PBE run on Li2SrCl4 in No. 40 finished: formation energy from the elements = -2.13 eV atom⁻¹
r2SCAN+rVV10 run on KBi2Cl7 in No. 1 finished: mean atomic volume = 30.6 Å3/atom
PBE+U run on Rb2NaMnCl6 in No. 14 finished: calculated VBM–CBM gap = 0.34 eV
r2SCAN run on CoOsO4 in No. 65 finished: formation energy from the elements = -1.21 eV atom⁻¹
r2SCAN run on Ca2EuCoO5 in No. 99 finished: D_calc = 5.57 g/cm³, E_coh = 5.44 eV atom⁻¹, density of states at the Fermi level = 0.51 per eV per atom
r2SCAN+U run on spinel manganese(II) chromite finished: maximum on-site magnetic moment = 4.02 μ_B, μ_0M_s = 0.15 T, energy of the lowest non-ferromagnetic order relative to the ferromagnetic state = -25.4 meV per magnetic atom [experiment: saturation moment per atom 0.171 μB (spinel, 4 K)]
r2SCAN+rVV10 run on RbK5S3 in I-4m2 finished: mean atomic volume = 34.0 Å3/atom
r2SCAN run on alpha-sodium monouranate finished: magnetic moment per atom = 0.00 μB per atom
r2SCAN run on cesium trifluorostannate (CsSnF3) in No. 160 finished: mean atomic volume = 22.9 Å3/atom [experiment: CsSnF3 (P21/c): volume 22.72 Å³/atom (296 K, diffraction)]
r2SCAN run on YbTaB2 in Amm2 finished: mean atomic volume = 13.9 Å3/atom
r2SCAN run on Cu3Fe5S9 in No. 1 finished: formation energy from the elements = -0.51 eV atom⁻¹
HSE06 run on CsK2Ag3P2 in No. 166 finished: calculated VBM–CBM gap = 1.61 eV